DFT results

Formula; Symmetry; Case; Method; Remark; Result; lab value
CdSnN2 (cadmium tin nitride); #160; -; MACE-MPA-0 (machine-learned potential); -; lowest zone-centre optic mode frequency (negative when imaginary) 67.87 cm⁻¹; -
CuZr; Cmcm; -; RPBE; doubtful: it includes the strain energy of another functional's geometry; energy per atom referenced to the CsCl-type structure -22.26 meV/atom; -
MnCuZnAl; P4mm; -; DFT (PBE); -; enthalpy of formation -0.14 eV per atom; -
Cs2RbCo3F9; P63/mmc; -; PBE+U; -; average volume per atom 16.1 Å³/atom; -
GeNi2SiTi2; #11; -1% biaxial strain parallel to (010); DFT (r2SCAN); -; "strain energy Es 2.556 meV/atom; average in-plane normal stress (+ tensile, − compressive) -3.000 GPa"; -
AlN (aluminum nitride); #225; -1.6% biaxial strain parallel to (111); PBE+D4; -; average volume per atom 7.9 Å³/atom; unstrained AlN (P63mc): volume 10.43 Å³/atom (diffraction)
RhCo4Ni intermetallic; #156; at 6 GPa; DFT (PBEsol); -; "electronic density of states near the Fermi level (within about 0.2 eV) 1.267 states/eV per atom; spin polarization around the Fermi energy -41.43 %; max. atomic spin moment ms 1.666 Bohr magnetons"; -
MnFe; Pm-3m; -; WC; -; average volume per atom 10.8 Å³/atom; -
Sc3InN4 (scandium indium nitride); #15; -; SevenNet-0 (machine-learned potential); -; average volume per atom 11.8 Å³/atom; -
Li12Mn4O11S; #38; -; B3LYP; not the ground state; net magnetization 0.57 μB/atom; -
HfMo3Te8 (hafnium molybdenum telluride); #6; -; PET-OMat-S (machine-learned potential); doubtful: it includes the strain energy of another functional's geometry; enthalpy of formation -0.32 eV per atom; -
low cristobalite (O2Si); -; at 8 GPa; DFT (PBEsol); -; ΔV/V0 -26.07 %; -
GeO8Sn3; #3; uniaxial strain ∥ [010]: +1%; DFT (PBEsol); doubtful; hole effective mass mh* harmonically averaged over directions 2.575 m_0; -
TiS2; P42/nmc; at 8 GPa; GFN1-xTB (tight binding); -; lowest zone-centre optic mode frequency (negative when imaginary) 103.4 cm⁻¹; -
rutile HfO2; P42/mnm; -; DFT (r2SCAN); -; "elastic stiffness constant C33 507.6 GPa; elastic stiffness constant C44 113.3 GPa; Voigt-Reuss-Hill Poisson ratio ν_VRH 0.295"; HfO2 (phase not stated): Poisson's ratio 0.2
fcc CrH2; -; -; MACE-MPA-0 (machine-learned potential); not the ground state; average volume per atom 5.8 Å³/atom; -
tetragonal CsO2; -; +1% biaxial strain parallel to (001); DFT (LDA); without LO-TO splitting; highest phonon wavenumber at q = 0 (without LO–TO splitting) 1205 cm⁻¹; unstrained CsO2 (I4/mmm): highest zone-centre phonon 1136 cm⁻¹ (single crystal, Raman)
K2SnCl6 (potassium tin chloride); #14; +1.6% biaxial strain parallel to (010); HSE06@PBE; -; calculated E_gap 4.25 eV; -
InAs (indium arsenide); #63; -; DFT (PBEsol); -; average volume per atom 23.2 Å³/atom; InAs (F-43m): volume 27.79 Å³/atom (diffraction)
Sn3TlN (tin thallium nitride); #221; -; DFT (PBE); -; "volumetric mass density 8.075 g/cm^3; average nearest-neighbor distance 2.657 angstrom; a-axis lattice constant 4.907 angstrom; mean bond length between the Sn site and its 2 nearest neighbours 2.453 angstrom"; -
β′-RuTa; -; -1% biaxial strain parallel to (110); DFT (PBEsol); -; calculated E_gap 0.00 eV; -
Co3Ni2Si10; C2/m; -; DFT (PBEsol); -; average volume per atom 12.6 Å³/atom; -
ZrAgZnC2 (zirconium silver zinc carbide); #119; -; PET-OMAD-S (machine-learned potential); -; enthalpy of formation 0.52 eV per atom; -
HfO6PbRuSn; #216; -; DFT (PBEsol); doubtful: the average over energy may be far from the value at the Fermi level itself, and can even change the other way; spin polarization around the Fermi energy -72.02 %; -